DFT results

When C15 Pd2Sr is calculated with GGA-PBEsol (remark: without LO-TO splitting), the highest Γ-point phonon frequency is 227 cm-1. We ran PET-OMAD-S (machine-learned potential) on AgCuAl (F-43m) (remark: without LO-TO splitting) and found that its highest Γ-point phonon frequency is 243 cm-1. When TaTiGe2 (Pmmm, no. 47) is calculated with PET-OMat-S (machine-learned potential) (remark: without LO-TO splitting), the highest Γ-point phonon frequency is 223 cm-1. We ran PET-OMAD-S (machine-learned potential) on ScInN2 (R-3m) (remark: without LO-TO splitting) and found that its highest Γ-point phonon frequency is 570 cm-1. When HgBr2 (R-3m, no. 166) is calculated with PBE+D3(BJ) (remark: without LO-TO splitting), the highest Γ-point phonon frequency is 136 cm-1. We ran GGA-PBEsol on AlRuWTi (F-43m, no. 216) (remark: without LO-TO splitting) and found that its highest Γ-point phonon frequency is 328 cm-1. When hexagonal La2O3 (P-3m1) (+1.2% biaxial strain in the (0001) plane) is calculated with GGA-PBEsol (remark: without LO-TO splitting), the highest Γ-point phonon frequency is 436 cm-1. In the lab, unstrained La2O3 (P-3m1) shows a highest zone-centre phonon of 408 cm⁻¹ (single crystal, Raman spectroscopy). We ran SevenNet-0 (machine-learned potential) on beta-Sn (I41/amd) (+3% biaxial strain in the (001) plane) (remark: without LO-TO splitting) and found that its highest Γ-point phonon frequency is 68 cm-1. In the lab, unstrained Sn (beta-Sn, body-centred tetragonal, I41/amd) shows a highest zone-centre phonon of 125.1 cm⁻¹ (300 K, Raman scattering). We ran PET-OMAD-S (machine-learned potential) on PbFCl-type BaFBr (remark: without LO-TO splitting) and found that its highest Γ-point phonon frequency is 255 cm-1. When WC-type NbN is calculated with r²SCAN (remark: without LO-TO splitting), the highest Γ-point phonon frequency is 534 cm-1. We ran GGA-PBEsol on CaCN2 (R-3m, no. 166) (remark: without LO-TO splitting) and found that its highest Γ-point phonon frequency is 2074 cm-1. Measurements on CaCN2 (R-3m) find a highest zone-centre phonon of 2031 cm⁻¹ (powder, IR absorption). We ran GGA-PBEsol on β-Mg3As2 (P-3m1, no. 164) (remark: without LO-TO splitting) and found that its highest Γ-point phonon frequency is 285 cm-1.